Calculated properties

With GW (G0W0 from r2SCAN), we obtain for Cu₂HgBr₂I₂ (space group P1, triclinic) a computed bandgap energy of 1.37 eV.
Experimentally, PbO (P4/nmm) has a band gap of 1.9 eV (tetragonal alpha-PbO, optical measurement). Calculations on litharge (lead(II) oxide) with DFT-HSE06 yield a computed bandgap energy of 1.91 eV.